| Formula | Symmetry | Theory | Remark | Net magnetic moment [μB per atom] | experiment |
|---|---|---|---|---|---|
| trigonal ordered TaTe₀.₅Se₁.₅ | P3m1, #156 | optB86b-vdW | - | 0.0 | - |
| orthorhombic LiLuOF₂ | Cmcm, #63 | r²SCAN | - | 0.0 | - |
| rhombohedral CsPF₆ | R3̄m, #166 | GGA-PBE | - | 0.0 | - |
| orthorhombic CsKPt₃Se₄ | Fdd2, #43 | r²SCAN+rVV10 | - | 0.0 | - |
| tetragonal CsAu₂As | P4₁2₁2, #92 | r²SCAN | - | 0.0 | - |
| NaNbV2O6 | C2/m | r²SCAN+U | - | 0.0 | - |
| tetragonal Sr₃Lu₂O₅Br₂ | I4/mmm, #139 | GGA-PBE | - | 0.0 | - |
| monoclinic Ag₂MgF₆ | P2₁/c, #14 | r²SCAN | - | 0.0 | - |
| orthorhombic Sc₂Pt₂Ga | Immm, #71 | r²SCAN | - | 0.0 | - |
| cubic ordered CaZr₀.₈₇₅Ti₀.₁₂₅F₆ | Fm3̄m, #225 | PBE0 | - | 0.0 | - |
| LaIrSi | P4/nmm | GGA-PBE | - | 0.0 | - |
| rhombohedral Ba₂BiPaO₆ | R3̄, #148 | r²SCAN | - | 0.0 | - |
| orthorhombic NaIn₄Br₅ | Immm, #71 | r²SCAN+rVV10 | - | 0.0 | - |
| cubic NbPtSn | F4̄3m, #216 | GGA-PBE | - | 0.3 | - |
| orthorhombic FeCoNi | Imm2, #44 | r²SCAN | - | 1.8 | Fe0.3333Co0.3333Ni0.3333 (alloy, Fm-3m): saturation moment per atom = 1.7 μB (5 K, SQUID magnetometry) |
| trigonal WMoReB₆ | P3m1, #156 | r²SCAN | - | 0.0 | - |
| monoclinic TcRhGeAs | P2₁/m, #11 | r²SCAN | - | 0.0 | - |
| CsAgCl2 | Cmcm | r²SCAN | - | 0.0 | - |
| YbNiSb2 | P4/nmm | GGA-PBE | - | 0.0 | - |
| half-Heusler TiIrSn | - | r²SCAN | - | 0.3 | - |
| triclinic K₂Co₃O₆ | P1, #1 | r²SCAN+U+rVV10 | - | 0.0 | - |
| hexagonal GdCo₃B₂ | P6/mmm, #191 | GGA-PBE | - | 1.2 | saturation moment per atom = 1.08 μB |
| cubic SrNbO₃ | - | r²SCAN | - | 0.0 | - |
| Be3Hf2O7 | P-421m | r²SCAN | - | 0.0 | - |
| monoclinic Ag₂ZrTe₃ | C2/m, #12 | r²SCAN+rVV10 | - | 0.0 | - |
| orthorhombic Er₂Ir₃Si₅ | Ibam, #72 | GGA-PBE | 4f moments left out | 0.0 | - |
| monoclinic ordered P₂Se₂.₅S₀.₅ | Cm, #8 | vdW-DF3-opt2 | - | 0.0 | - |
| K13Fe4O17 | I4 | r²SCAN+U | - | 0.3 | - |
| tetragonal CsAuCl₂ | P4/mmm, #123 | r²SCAN+rVV10 | - | 0.0 | - |
| rhombohedral SrTi₂SnO₆ | R3m, #160 | r²SCAN | - | 0.0 | - |
| orthorhombic Lu₂AgF₇ | Cmc2₁, #36 | r²SCAN | - | 0.0 | - |
| orthorhombic Tm₂TeS₂ | Immm, #71 | GGA-PBEsol | 4f moments left out | 0.0 | - |